Simulation summary

| compound | symmetry | method | result | experiment |
|---|---|---|---|---|
| Th₂Zn | I4/mcm | DFT-r2SCAN | field gradient Vzz (Th) -55.1 ×10²¹ V/m²; field gradient's asymmetry (Th) 0.42; quadrupole coupling size (Th) 4142 MHz; highest NQR line (Th) 1203 MHz; field gradient Vzz (Zn) 2.40 ×10²¹ V/m²; field gradient's asymmetry (Zn) 0.00 | - |
| silver chromium diselenide (AgCrSe₂) | P-3m1 | DFT-HSE06 | calculated band gap 0.6 eV | AgCrSe2 (ordered layered phase, R3m): band gap = 0.5 eV (single crystal, optical conductivity from reflectivity) |
| CoCrO4 | Cmcm | r2SCAN+U | bulk over shear modulus 1.70; longitudinal sound speed 5.89 km/s; transverse sound speed 3.38 km/s; mean sound speed 3.76 km/s; Debye temperature 490 K; minimum lattice thermal conductivity 1.4 W/(m K) | - |
| Cs4Mg3Cl10 | I4/mmm | r2SCAN+rVV10 | distance to the next valence band 0.00 eV | - |